DFT results

Q: What does DFT (PBE) give for orthorhombic osmium diboride in No. 59?
A: The lattice constant a is 2.888 Å, the lattice constant b is 4.702 Å, the lattice constant c is 4.096 Å, the density is 12.65 g/cm³, the mean distance to the nearest neighbour is 1.940 Å and the shortest distance between two atoms is 1.821 Å.
Measurements on it find a = 4.685, b = 2.873, c = 4.077 Å (orthorhombic, powder XRD, on the paper's own axes) and a density of 12.83 g/cm³ (orthorhombic, theoretical density from lattice).

Q: What does MEAM (force field) give for the (110) surface of B2 PdCu in Pm-3m (10.5 Å film)?
A: The surface energy is 1.5 J/m2.